trigonal InTe2 in P-3m1, biaxial ε_∥ = +1%, (10-10) plane by r2SCAN+SOC -> density of states within about 0.2 eV of the Fermi level 0.565 states/eV per atom, mean Fermi velocity 6.715 10⁵ m/s
triclinic C30H36Br2N2O4 in P-1, P = 1.5 GPa by HSE06+D3(BJ) -> mean electron effective mass 2.87 m_e
rhombohedral In4Al2P3Sb2As in R3, biaxial ε_∥ = -2.25%, (10-10) plane by HSE06 -> calculated smallest direct gap 0.465 eV, energy relative to the unstrained cell 10.68 meV/atom, mean in-plane stress, positive in tension -2.775 GPa
tetragonal Pd7In in I4/mmm, uniaxially strained by -1.5% along [001] by WC -> density of states within about 0.2 eV of the Fermi level 1.280 states/eV per atom
rhombohedral BiSb in R3m by HSE06 -> volume 33.2 Å³/atom
ZnGeO3 ilmenite, -2.25% (11-20) biaxial strain, out-of-plane dimension fixed by r2SCAN -> median energy of the optical transitions 11.28 eV, energy relative to the unstrained cell 15.46 meV/atom, mean in-plane stress, positive in tension -11.28 GPa
tetragonal Ca2MnO4 in I4/mmm, with the lattice vectors of Ca2TaO4 by PBEsol -> net magnetic moment 0.43 μB/atom
orthorhombic Ti4RuCu3 in Pmm2 by MGGAC -> density of states within about 0.2 eV of the Fermi level 0.732 states/eV per atom
Y2ScInN4 in I-4m2 by PET-MAD-S 1.6 (machine-learned potential) -> volume 13.4 Å³/atom
tetragonal WRu3CoSi5 in P4mm by PBEsol -> bulk modulus 258 GPa
monoclinic Lu6O3N2 in C2/m, biaxial ε_∥ = +0.75%, (100) plane by r2SCAN -> volume 14.4 Å³/atom
WCrNi6 in Pmm2, +2% uniaxial strain along [010] by SevenNet-0 (machine-learned potential) -> volume 11.6 Å³/atom
tetragonal Fe5Pt4Ni4 in I4/m by EAM (force field) -> lowest optical phonon at the zone centre (negative if imaginary) 53.29 cm⁻¹
trigonal MoW3S7Se in P3m1 by r2SCAN+D3(BJ) -> volume 18.2 Å³/atom
orthorhombic WAs in Cmcm, biaxial ε_∥ = -3%, (001) plane by PBEsol -> density of states within about 0.4 eV of the Fermi level 0.591 states/eV per atom, energy relative to the unstrained cell 26.05 meV/atom, mean in-plane stress, positive in tension -8.543 GPa
orthorhombic TiSe2 in Pnma by rev-vdW-DF2 -> formation energy -1.09 eV/atom
orthorhombic TaTiMo5Pd in Immm by HSE06 (remark: doubtful: it includes the strain energy of another functional's geometry) -> formation energy 0.03 eV/atom
RhSn2 in Cmce, +2% uniaxial strain along [100], other dimensions held by PET-MAD-S 1.6 (machine-learned potential) -> energy relative to the unstrained cell 3.672 meV/atom, uniaxial stress, positive in tension 2.799 GPa
cubic Ca2Rh in Fm-3m by optB88-vdW -> volume 26.8 Å³/atom
monoclinic Pt3Ni4 in C2/m by PET-OMat-S (machine-learned potential) (remark: without LO-TO splitting) -> highest zone-center phonon frequency 235 cm-1
cubic HfPdCuIn in F-43m by PBEsol -> bulk modulus 152 GPa
monoclinic K7Au5Sb4O16 in P2 by r2SCAN -> mean electronic relative permittivity 4.131, long-wavelength refractive index (mean over directions) 2.033
trigonal Nb3Al2Mo4 in P-3m1 by r2SCAN -> density of states within about 0.2 eV of the Fermi level 0.587 states/eV per atom
tetragonal Ta4Pt5Pd in P4/mmm, uniaxially strained by +4.5% along [100] by r2SCAN -> density of states within about 0.2 eV of the Fermi level 0.705 states/eV per atom, uniaxial stress, positive in tension 9.401 GPa
orthorhombic PbZn2O3 in Immm by AM05 -> volume 12.5 Å³/atom
TiVSn2S8 in P-3m1, -1.2% biaxial strain in the (0001) plane by PBEsol+DMFT -> largest lasting moment of a d shell in the paramagnet 0.916 μB, largest instantaneous moment of a d shell 1.915 μB, mass enhancement of the quasiparticles 1.833
K5PtCuO2 in P4/mmm by MACE-MPA-0 (machine-learned potential) -> bulk modulus 19 GPa
orthorhombic Mg3SiO in Imma by LDA (remark: doubtful: it includes the strain energy of another functional's geometry) -> formation energy -1.18 eV/atom
monoclinic HgAsP in C2, uniaxially strained by -3.6% along [010] by PBEsol (remark: doubtful) -> energy relative to the unstrained cell 6.801 meV/atom
monoclinic Zn3Pb5S8 in Pm by PBEsol -> formation energy -0.50 eV/atom
orthorhombic HfO2 in Pbcn, +1.5% [001] uniaxial strain, lateral dimensions fixed by PBEsol (remark: doubtful: two programs disagree under PBEsol) -> energy relative to the unstrained cell 2.284 meV/atom
2H-TaS2 in P63/mmc by RPA@r2SCAN -> formation energy -1.25 eV/atom; vs experiment: formation enthalpy = -354 kJ/mol (powder, Kubaschewski's thermochemical tables)